With DFT (LDA), we obtain for a neutral vanadium vacancy defect (next to 8 V) in cubic MoV3 [Fm-3m, cubic] (cell size N_atoms = 32) a density of states within about 0.4 eV of the Fermi energy of 1.367 states/eV per atom. With HSEsol, we obtain for a neutral magnesium vacancy defect in hexagonal Ca2Mg6Y [P6/mmm, hexagonal] (cell size N_atoms = 27) a density of states within about 0.4 eV of the Fermi energy of 0.682 states/eV per atom. Calculations on Ru substituting for Ir in IrGaAl4 [Fddd] (1 in 4) with DFT-r2SCAN yield a density of states within about 0.4 eV of the Fermi energy of 0.322 states/eV per atom. With DFT-PBEsol, we obtain for TiNbCN [P-6m2] a density of states within about 0.4 eV of the Fermi energy of 0.485 states/eV per atom, a G_H of 86.65 GPa, an E_Hill of 232.3 GPa, a C11 of 318.2 GPa, a C12 of 257.2 GPa and a C13 of 107.1 GPa. In the lab, TiNbCN (alloy, Fm-3m) shows a Young's modulus of 460 GPa (sound velocity).